Calculated properties

Compound  Symmetry  System  Theory  Average volume per atom [Å³/atom]  measured
sphalerite-type cadmium(II) telluride  -  biaxially strained by -3% in the (001) plane  SevenNet-0 (machine-learned potential)  35.7  unstrained CdTe (F-43m): volume 34.01 Å³/atom (diffraction)
Cd3ZnSe4  P21  -  DFT (PBE)  27.8  -
MnFe2Ni9  P4/mmm  -0.8% biaxial strain in the (001) plane  DFT (PBEsol)  10.6  -
rhombohedral AgAlNCl  #160  -  PBE+D3(BJ)  19.4  -
tetragonal hafnium(IV) silicate  #109  -  DFT (r2SCAN)  10.1  HfSiO4 (I41/amd): volume 10.73 Å³/atom (diffraction)
tetragonal Zr$_2$V$_3$C$_2$N$_3$  #107  -  MACE-MPA-0 (machine-learned potential)  10.7  -
cubic CaTi$_2$GeO$_6$  #225  -  DFT (PBEsol)  11.3  -
trigonal PbSbAsO$_6$  #149  biaxially strained by -2.4% in the (0001) plane  PET-OMAD-S (machine-learned potential)  13.5  -
Cs2AgInCl6 double perovskite  Fm-3m  -  PET-MAD-S 1.6+D3(BJ) (machine-learned potential)  28.5  volume 28.68 Å³/atom (213 K, diffraction)
Hf2NbMoN4  P-6m2  -  PET-OMAD-S (machine-learned potential)  10.7  -
trigonal CdGe$_2$Cl$_6$  #164  -  rVV10  25.7  -
tetragonal ScVZn$_2$  #123  magnetic moments reversed on every other (001) plane  DFT (PBEsol)  15.6  -